Compound & Space group & Case & expt. & Theory & Remark & Result \\
\hline
La2Ni3 & Cmce & - & - & r2SCAN+rVV10 & - & calculated electronic band gap 0.00 eV \\
Sc₂(CN₂)₃ (scandium carbodiimide) & No. 167 & - & - & r2SCANh & - & calculated E_g^dir 4.54 eV; ρ_calc 2.36 g/cc; energy relative to competing phases -65 meV per atom \\
Ni₇Fe₂Gd₃ & No. 166 & - & - & r2SCAN meta-GGA & - & formation energy from the elements -0.28 eV/atom \\
PdGa15Ge4Sb8Te4 & Cm & - & - & r2SCAN+rVV10 & - & ρ_calc 5.60 g/cc; energy relative to competing phases 70 meV per atom; cohesive energy per atom 3.26 eV/atom; electronic density of states at the Fermi level N(E_F) 0.07 per eV per atom \\
InSc₄N₃ & No. 194 & - & - & r2SCAN+rVV10 & - & compression modulus 146 GPa \\
Ti₄NH & No. 109 & - & - & r2SCAN meta-GGA & - & formation energy from the elements -0.86 eV/atom \\
K₂Cr₂O₇ (potassium dichromate) & No. 15 & - & volume 16.30 Å³/atom (293 K, diffraction) & r2SCAN meta-GGA & - & cell volume per atom 16.1 Å3/atom \\
AlMn₅ & No. 164 & - & - & r2SCAN meta-GGA & - & cell volume per atom 14.5 Å3/atom \\
AgBS$_2$ & I$\bar{4}$2d, no. 122 & Zn substitutional on B & - & a hydrogen-like model (on r2SCAN's band mass) & a hydrogen-like estimate & defect acceptor level above the valence band edge 0.13 eV; min(E_T − E_V, E_C − E_T) for the deepest defect level 0.13 eV \\
Zn₃CdO₄ & No. 156 & (112̄0) face & - & r2SCAN meta-GGA & - & surface energy 0.92 J/m2 \\
geikielite (MgTiO3) & R-3 & - & - & r2SCAN meta-GGA & - & Wulff shape elongation 1; flatness of the Wulff polyhedron 1.29; Wulff area fraction of the main facet family 36 %; weighted surface energy of the Wulff shape 1.28 J/m2; E_form (5 nm NP) -3.156 eV/atom; particle sphericity from the Wulff construction 0.93 \\
OsCu63 & Fm-3m & - & - & r2SCAN meta-GGA & - & ρ_calc 9.46 g/cc; energy relative to competing phases 24 meV per atom; cohesive energy per atom 3.94 eV/atom; electronic density of states at the Fermi level N(E_F) 0.30 per eV per atom \\
Zr₆Ba₂BCl₁₇ & No. 87 & - & - & r2SCAN+rVV10 & - & compression modulus 25 GPa \\
Ag16Sn7TcTe8S16 & Fmm2 & (010) surface & - & r2SCAN+rVV10 & - & surface energy 0.39 J/m2 \\
Ti₂CN & No. 166 & - & - & r2SCAN+rVV10 & - & compression modulus 285 GPa \\
Sn₂NaTe₃ & No. 62 & - & - & r2SCAN+rVV10 & - & shear modulus 13 GPa; Young's modulus (Y) 33 GPa \\
YSb₃S₆ & No. 11 & V_Sb⁰ & - & r2SCAN+rVV10 & unsure & net moment change per monovacancy (ΔM_vac) 0.00 Bohr magnetons \\
Ta₇BiO₁₉ & No. 188 & Cuᵢ & - & the study of a defect (r2SCAN, against HSE06's band edges) & - & formation energy of the defect with the Fermi level at mid-gap, under growth conditions that favour it 0.48 eV; interstitial formation energy at mid-gap (elemental reference) 0.48 eV \\
Bi₂GaBa & No. 139 & (1 0 1) face & - & r2SCAN+rVV10 & - & work function Φ 3.86 eV \\
zinc-blende cadmium sulfide & - & Oᵢ & - & r2SCAN, against HSE06's band edges & - & donor depth below E_c 1.41 eV; defect acceptor level above the valence band edge 2.00 eV; min(E_T − E_V, E_C − E_T) for the deepest defect level 0.70 eV \\
Pd₅Ca₂P₂ & No. 123 & - & - & r2SCAN meta-GGA & - & magnetic moment 0.00 Bohr magnetons per atom \\
Li₄F₃ & No. 166 & - & - & r2SCAN+D4 & - & interlayer sliding barrier 0.92 meV/Å²; sliding barrier ΔE_slide (larger value if there are two inequivalent gaps) 0.92 meV/Å² \\
Hg₂MgSe₃ & No. 44 & - & - & r2SCAN+rVV10 & - & shear modulus 14 GPa; Young's modulus (Y) 38 GPa \\
WGd₂O₆ & No. 19 & Sᵢ & - & r2SCAN meta-GGA & - & S–host binding energy for a single guest atom -2.50 eV; volume occupied by a single inserted S atom 12.6 Å^3; difference in total cell magnetic moment (with minus without one interstitial S atom) 0.00 Bohr magnetons \\
Zn₄Te₃Se & No. 25 & - & - & HSE06+D3 & - & formation energy from the elements -0.59 eV/atom \\
Ta₁₈IrLi₁₇O₃₆ & No. 164 & - & - & r2SCAN meta-GGA & - & cell volume per atom 9.7 Å3/atom \\
In₂GeTe & No. 122 & - & - & DFT (PBEsol) & - & magnetic moment 0.00 Bohr magnetons per atom \\
Be₁₅Zn₁₆CaSe₃₂ & No. 82 & - & - & B3LYP & - & calculated fundamental gap including spin–orbit effects 3.44 eV; ρ_calc 4.60 g/cc; energy relative to competing phases 43 meV per atom \\
VFeTe₂ & No. 164 & (101̄1) face, slab: large & - & RPBE & relaxed again to a c axis 8% shorter than its try's & adsorption energy of CO calculated with the RPBE functional -0.917 eV \\
Sc₃Si₅ & No. 189 & - & - & r2SCAN meta-GGA & - & shear modulus 78 GPa; Young's modulus (Y) 187 GPa \\
Sc₅AsSe₄ & No. 87 & - & - & r2SCAN meta-GGA & - & formation energy from the elements -1.79 eV/atom \\
CdMgSi₂P₄ & No. 82 & Sb_Si & - & the study of a defect (r2SCAN, along one configuration coordinate) & - & FWHM of the defect emission band at 300 K 0.31 eV; Huang-Rhys factor of the defect 9.0 \\